DFT results

compound  symmetry  system  theory  remark  formation enthalpy [eV per atom]  lab value
Lu2ScZn9  P-3m1, No. 164  -  RPBE  -  -0.2  -
carborundum  Cm, No. 8  -  r²SCAN  doubtful: it includes the strain energy of another functional's geometry  0.5  SiC (phase not stated): formation enthalpy = -15 kcal/mol (298 K)
Rb2Li3NiO4  Ibam, No. 72  -  PBE+U  -  -1.7  -
ordered InSb0.75P0.25  P-43m, No. 215  -  PET-OMat-S (machine-learned potential)  -  -0.1  -
Pt2Ga  P-62m, No. 189  -  DFT-LDA  -  -0.5  -
ScGe2SbTe5  P3m1, No. 156  -  rev-vdW-DF2  -  -0.4  -
aluminum orthotantalate  Cmc21, No. 36  -  GGA-PBEsol  -  -2.8  -
NiCoCu2In2  P-6m2, No. 187  -  PET-OMat-S (machine-learned potential)  -  0.1  -
SnSi4C5  R3m  -  GGA-PBEsol  -  0.0  -
ordered Si0.5Ge0.25Sn0.25  R3m, No. 160  -  GGA-PBEsol  -  0.1  -
HfZrSi2O8  Pm, No. 6  -  MACE-MPA-0 (machine-learned potential)  -  -3.0  -
HfSi2N4  P21/m, No. 11  -  optB88-vdW  -  -1.3  -
InGa2YN4  P3m1, No. 156  -  PET-MAD-S 1.6 (machine-learned potential)  -  -0.7  -
Pb2SbTaO6  Amm2, No. 38  -  DFT-LDA  doubtful: it includes the strain energy of another functional's geometry  -2.0  -
MoGeSi  I4mm, No. 107  -  vdW-DF-cx  doubtful: it includes the strain energy of another functional's geometry  -0.3  -
Re2Fe21C6  Fm-3m, No. 225  -  GGA-PBE  -  0.0  -
Ga4Al4N7Sb  Pm, No. 6  -  PET-MAD-S 1.6 (machine-learned potential)  -  -0.8  -
PdCuNiSn  F-43m, No. 216  -  r2SCAN+rVV10  doubtful: it includes the strain energy of another functional's geometry  -0.1  -
Cu2AlSb  Pmn21, No. 31  -  DFT-LDA  doubtful: it includes the strain energy of another functional's geometry  0.0  -
ZnBC  P-6m2, No. 187  -  GGA-PBE  -  0.3  -
Ni7Si4  P-6m2, No. 187  -  r²SCAN  doubtful: it includes the strain energy of another functional's geometry  -0.4  -
ordered Si0.5Ge0.5  Pmma, No. 51  -  PET-OMat-S (machine-learned potential)  -  0.0  -
Cu3F2Br4  I4/mmm, No. 139  -  GGA-PBEsol  doubtful: it includes the strain energy of another functional's geometry  -0.7  -
Hg7S4Se3  R3m, No. 160  -  r²SCAN  -  -0.2  -
Fe6Cd2CN  P4/mmm  -  SevenNet-0 (machine-learned potential)  -  0.0  -
NbSnS4  -  free-standing 2D crystal  WC  -  -0.6  -
Pb2Ni2Te5  P-3m1  -  DFT-LDA  doubtful: it includes the strain energy of another functional's geometry  -0.1  -
GeSi2N4  Cc  -  MACE-MPA-0 (machine-learned potential)  -  -0.7  -
YLaN2  P4/mmm  -  DFT-LDA  -  -1.7  -
ordered In0.5Ga0.5S  R3m, No. 160  -  PET-MAD-S 1.6+D3(BJ) (machine-learned potential)  -  -0.8  -
NaHF2  R-3m  -  GGA-PBE  -  -2.2  formation enthalpy = -920.5 kJ/mol (298.15 K, evaluated thermochemical table)
ScP2S4Cl  P4/mmm, No. 123  -  r²SCAN  -  -0.5  -